{"formula": "spinel V2CoO4", "xc": "r2SCAN meta-GGA", "density of states within about 0.4 eV of the Fermi level [states/eV per atom]": 0.555, "spin polarisation near the Fermi level [%]": 80.70, "largest spin moment on one atom [μB]": 2.412, "measured": "ordered moment 2.89 μB (cubic spinel, for Co, 5 K, neutron powder diffraction)"}
{"formula": "TiHf3N4", "sg": "No. 221", "xc": "DFT (PBEsol)", "density of states within about 0.4 eV of the Fermi level [states/eV per atom]": 0.363}
{"formula": "K3NaTe2O6", "sg": "P-3", "xc": "HSE06 hybrid DFT", "remark": "doubtful: it includes the strain energy of another functional's geometry", "energy of mixing from K2TeO3 and Na2TeO3 in the P-3 structure [meV/atom]": 12.47}
{"formula": "In2GaAs3", "sg": "P3m1", "case": "(11-20) surface, 4.2 Å film", "xc": "PBE+D3", "electron affinity [eV]": 3.40}
{"formula": "Zr6CN5", "sg": "P-3m1", "xc": "r2SCAN meta-GGA", "density of states within about 0.4 eV of the Fermi level [states/eV per atom]": 0.287}
{"formula": "TiTa2C3", "sg": "No. 139", "case": "neutral v_Ti center, 30-atom supercell", "xc": "DFT (PBEsol)", "mean outward shift of the defect site's first shell of neighbours [Å]": 0.058, "largest shift of a host atom [Å]": 0.078}
{"formula": "MgCdCl4", "case": "neutral Mg vacancy in a sheet, 24-atom cell", "xc": "HSE03", "electron affinity [eV]": 8.33}
{"formula": "AlIn4N2Sb3", "sg": "No. 160", "xc": "DFT (PBE)", "formation energy [eV/atom]": 0.27}
{"formula": "RuRhCo2", "sg": "P4/mmm", "xc": "DFT (PBE)", "longitudinal speed of sound in a polycrystal [km/s]": 6.194, "transverse speed of sound in a polycrystal [km/s]": 3.517, "elastic Debye temperature [K]": 502.9}
{"formula": "Ag2Sb2Te3Se", "sg": "No. 139", "xc": "SevenNet-l3i5 (machine-learned potential)", "bulk modulus [GPa]": 55}
{"formula": "TiZrHfN3", "sg": "No. 156", "case": "O_N center (next to 3 Hf and 3 Zr), site fraction 1/12", "xc": "PW91", "remark": "doubtful: it includes the strain energy of another functional's geometry", "substitution energy [eV]": -1.02}
{"formula": "Ge2S3Se", "case": "isolated sheet", "xc": "PW91", "remark": "doubtful", "ionization potential [eV]": 5.82}
{"formula": "wurtzite GaP", "sg": "P63mc", "case": "(11-20) surface, 3.8 Å film", "xc": "optB88-vdW", "ionization potential [eV]": 5.82, "measured": "GaP (F-43m): ionisation energy 6 eV (approximate)"}
{"formula": "alpha-Li2O", "case": "(1 1 1) surface, slab thickness = 13.4 Å", "xc": "HSE06@PBE", "ionization potential [eV]": 5.22}
{"formula": "InAl5SbAs4P", "sg": "No. 8", "xc": "SevenNet-0 (machine-learned potential)", "shear modulus (Hill average) [GPa]": 26.53, "Young's modulus (Hill average) [GPa]": 69.75, "highest zone-centre vibration of the computed cell [cm⁻¹]": 350.3, "energy of mixing from In6SbAs4P and Al6SbAs4P in the Cm structure [meV/atom]": 2.265, "Poisson's ratio (Hill average)": 0.315, "Vickers hardness (empirical estimate) [GPa]": 4.006}
{"formula": "ReW2S5Se", "case": "isolated sheet", "xc": "DFT (PBEsol)", "remark": "doubtful", "work function [eV]": 4.07}
{"formula": "B1 KCl", "case": "(0 0 1) surface, slab thickness = 9.4 Å", "xc": "DFT-LDA", "ionization potential [eV]": 6.43, "measured": "KCl (Fm-3m): ionisation energy 8.72 eV (photoelectric threshold)"}
{"formula": "HPbOBr", "sg": "Pnma", "case": "(100) surface, 7.3 Å film", "xc": "DFT (PBEsol)", "ionization potential [eV]": 6.51}
{"formula": "Al2Ga2Sb3As", "sg": "No. 160", "xc": "DFT (PBE)", "elastic Debye temperature [K]": 278.6}
{"formula": "TiHfZn2Cu4Se8", "sg": "No. 5", "xc": "DFT (PBEsol)", "density [g/cm³]": 5.877, "mean distance to the nearest neighbour [Å]": 2.407, "lattice constant a [Å]": 7.914, "lattice constant b [Å]": 11.21, "lattice constant c [Å]": 7.914, "β of the conventional cell [°]": 90.03}
{"formula": "CuAsS", "case": "(001) film, about 11 Å thick, with Bi for the outermost As", "xc": "HSE06 hybrid DFT", "remark": "doubtful: this k-mesh is coarse for a metal", "work function [eV]": 4.35}
{"formula": "InS", "sg": "No. 58", "case": "Cd_In center, site fraction 1/16", "xc": "AM05", "remark": "doubtful: it includes the strain energy of another functional's geometry", "substitution energy [eV]": 1.09}
{"formula": "wurtzite AlN", "sg": "No. 186", "case": "(11-20) surface, slab thickness = 4.7 Å", "xc": "HSE06@PBE", "electron affinity [eV]": 3.01, "measured": "AlN (wurtzite, P63mc): electron affinity 1.9 eV (298 K)"}
{"formula": "ZrGeTe4", "sg": "No. 36", "case": "(1 1 0) surface, slab thickness = 11.5 Å", "xc": "DFT (PBEsol)", "ionization potential [eV]": 4.76}
{"formula": "gamma-P3N5", "case": "(1 0 0) surface, slab thickness = 3.9 Å", "xc": "r2SCAN meta-GGA", "electron affinity [eV]": 4.99}
{"formula": "R8 Ge", "sg": "No. 148", "case": "with +2.4% equibiaxial strain applied parallel to (0001)", "xc": "LAK", "density of states within about 0.4 eV of the Fermi level [states/eV per atom]": 0.083}
{"formula": "VRuO4", "sg": "No. 65", "case": "(1 0 0) surface, slab thickness = 9.8 Å", "xc": "optB88-vdW", "density of states within about 0.2 eV of the Fermi level [states/eV per atom]": 0.519}
{"formula": "Pt6CaSrO8", "sg": "No. 200", "xc": "MACE-MPA-0 (machine-learned potential)", "shear modulus (Hill average) [GPa]": 59.34, "Young's modulus (Hill average) [GPa]": 160.6, "highest zone-centre vibration of the computed cell [cm⁻¹]": 519.9, "energy of mixing from CaPt3O4 and SrPt3O4 in the Pm-3n structure [meV/atom]": -5.456, "Poisson's ratio (Hill average)": 0.353, "longitudinal speed of sound in a polycrystal [km/s]": 4.733}
{"formula": "BiZn", "sg": "No. 61", "case": "(0 1 0) surface, slab thickness = 8.1 Å", "xc": "DFT (PBE)", "surface energy [J/m2]": 0.11}
{"formula": "WO3", "sg": "No. 129", "case": "neutral W_i center, 32-atom supercell", "xc": "DFT (PBE)", "remark": "doubtful: the moment doesn't fit the electron count, so bands are partly filled on this k-mesh", "net spin moment of the cell [μB]": 2.128, "largest spin moment on one atom [μB]": 1.906}
{"formula": "HfSSe", "sg": "No. 156", "case": "isolated sheet, 5-layer", "xc": "PBE+D3(BJ)", "ionization potential [eV]": 5.69}
{"formula": "Ga2Zr3", "sg": "No. 127", "case": "(1 0 0) surface, slab thickness = 10.9 Å", "xc": "DFT-LDA", "work function [eV]": 3.97}